Task: estimate the LDA result for Hf5Co4Ni [P4/mmm] (+3% biaxial strain in the (001) plane).
Answer: calculated electronic band gap 0.00 eV

Task: estimate the HSE06@PBE result for HfSi2O6 [No. 21] (+2.4% [100]/[001] shear strain).
Answer: calculated electronic band gap 6.69 eV

Task: estimate the GW (G0W0 from PBE) result for α-cesium chloride (+0.5% (111) biaxial strain).
Answer: calculated electronic band gap 7.83 eV
Measurements on unstrained CsCl (Pm-3m) find a band gap of 8.1 eV.

Q: What does PBE+SOC give for the Ta-Ni compound TaNi2 [No. 139] (+2.25% (100) biaxial strain)?
A: The calculated electronic band gap is 0.00 eV.

Q: What does PBE give for GaAl2PAs2 [No. 156] (under uniaxial strain of +0.75% in the [0001] direction)?
A: The calculated electronic band gap is 1.22 eV.

Task: estimate the PW91 result for the zirconium niobium fluoride ZrNbF6 [No. 225] (-1% (111) biaxial strain).
Answer: calculated electronic band gap 0.00 eV

Task: estimate the GFN1-xTB (tight binding) result for corundum-type titanium(III) oxide [No. 167] (+1% (10-10) biaxial strain).
Answer: calculated electronic band gap 0.00 eV
As measured, unstrained Ti2O3 (corundum, R-3c) has a band gap of 0.2 eV (approximate, semiconducting phase below 390 K).

Q: What does HSE06@PBE give for ordered Ga0.375Al0.625N [No. 156] (P3m1 chemical order, 25% hetero-pairs)?
A: The calculated electronic band gap is 4.24 eV.

Task: estimate the mBJ result for magnesium selenate (MgSeO4) [No. 63].
Answer: calculated electronic band gap 5.46 eV

Task: estimate the PBE result for a sheet of Sb3InSe2Te4 (+1.5% in-plane uniaxial strain perpendicular to the shortest lattice vector, other dimensions fixed).
Answer: calculated electronic band gap 0.49 eV

Task: estimate the HSE06@PBE result for Al3B3N5As [No. 8].
Answer: calculated electronic band gap 1.91 eV

Task: estimate the GW (G0W0 from PBEsol) result for wurtzite boron nitride.
Answer: calculated electronic band gap 6.73 eV
In experiments on BN (phase not stated), the band gap is 6.4 eV (300 K, indirect).

Task: estimate the HSE06 result for 2H-gallium antimonide.
Answer: calculated electronic band gap 0.47 eV
Experiment gives GaSb (P63mc) a band gap of 0.84 eV (nanostructure, monochromated valence EELS onset).

Task: estimate the HSE03 result for In2AlAs3 [P3m1].
Answer: calculated electronic band gap 0.89 eV

Q: What does HSE06 give for silica (SiO2) [No. 180] (under uniaxial strain of -0.5% in the [0001] direction)?
A: The calculated electronic band gap is 7.52 eV.
In the lab, unstrained SiO2 (α-quartz, P3121) shows a band gap of 8.9 eV.

Task: estimate the PBEsol result for Ti2V2Si3Ge [No. 25] (under uniaxial strain of -3% in the [001] direction).
Answer: calculated electronic band gap 0.00 eV